rock-salt PbSe (Fm-3m), -1.2% biaxial strain in the (110) plane by PET-OMAD-S (machine-learned potential) => V/N 28 A^3/atom [experiment: unstrained PbSe (Fm-3m): volume = 28.45 Å³/atom (120 K, diffraction)]
ordered Ge<sub>0.5</sub>Si<sub>0.5</sub>C (No. 115), (001) biaxial strain, ε = +2.4% by r2SCAN+D3(BJ) => V/N 11 A^3/atom
Zr2CoNi (P21/m), at 8 GPa by r2SCAN meta-GGA => V/N 15 A^3/atom
yttrium cobalt boride YCo<sub>3</sub>B<sub>2</sub> (No. 191) by r2SCAN meta-GGA => V/N 11 A^3/atom [experiment: volume = 11.01 Å³/atom (diffraction)]
niobium vanadium carbide NbV<sub>2</sub>C<sub>2</sub> (No. 166) by AM05 => V/N 11 A^3/atom
PtSnS2Te2 (P3m1) by DFT-LDA (remark: doubtful: it relaxed to a cell whose proportions differ from the given one's by over 8%) => V/N 23 A^3/atom
Ni-Cu compound Ni<sub>5</sub>Cu (No. 123) by MACE-MPA-0 (machine-learned potential) => V/N 11 A^3/atom
CaS2 (Immm) by DFT (PBEsol) => V/N 22 A^3/atom
Ge<sub>3</sub>C (No. 166), (0001) biaxial strain, ε = +0.8% by r2SCAN meta-GGA => V/N 18 A^3/atom
indium lead bromide In<sub>2</sub>PbBr<sub>6</sub> (No. 146) by HSE06+D3 => V/N 39 A^3/atom
HgF2 (Pnma), +2% uniaxial strain along [100] by HSE06 hybrid DFT => V/N 14 A^3/atom [experiment: unstrained HgF2 (Fm-3m): volume = 14.17 Å³/atom (diffraction)]
Ca-Zn-Al-Cd compound Ca<sub>3</sub>ZnAl<sub>3</sub>Cd<sub>2</sub> (No. 189) by DFT (PBEsol) => V/N 22 A^3/atom
Nb-Ir compound Nb<sub>2</sub>Ir<sub>3</sub> (No. 71) by DFT-LDA => V/N 15 A^3/atom
alpha-PbO2-type tin dioxide, (001) biaxial strain, ε = +0.8% by rigid-ion Morse (force field) => V/N 12 A^3/atom [experiment: unstrained SnO2 (P42/mnm): volume = 11.91 Å³/atom (diffraction)]
zirconium silicate (ZrSiO<sub>4</sub>) (No. 141) by PET-OMat-S+D3(BJ) (machine-learned potential) => V/N 11 A^3/atom [experiment: volume = 10.99 Å³/atom (diffraction)]
zirconium nickel phosphide ZrNi<sub>2</sub>P<sub>2</sub> (No. 139), (100) biaxial strain, ε = -1% by r2SCAN+rVV10 => V/N 13 A^3/atom
cadmium mercury telluride CdHg<sub>2</sub>Te<sub>3</sub> (No. 156) by DFT-LDA => V/N 32 A^3/atom
CuIn3Sb2Te2 (P-4m2) by PET-OMAD-S (machine-learned potential) => V/N 32 A^3/atom
Zr4Pt2CN (P-3m1) by OFR2 => V/N 16 A^3/atom
ordered In<sub>0.5</sub>Al<sub>0.5</sub>P (No. 59) by BEEF-vdW => V/N 19 A^3/atom
tantalum titanium nitride Ta<sub>2</sub>Ti<sub>3</sub>N<sub>5</sub> (No. 187) by r2SCAN meta-GGA => V/N 10 A^3/atom
beryllium mercury sulfide BeHg<sub>3</sub>S<sub>4</sub> (No. 121), (001) biaxial strain, ε = +0.5% by r2SCAN+D3(BJ)-ATM => V/N 22 A^3/atom
MgPbSeS (No. 109) by HSE06 hybrid DFT => V/N 24 A^3/atom
scandium ruthenium cobalt carbide ScRuCo<sub>2</sub>C (No. 123) by r2SCAN meta-GGA => V/N 12 A^3/atom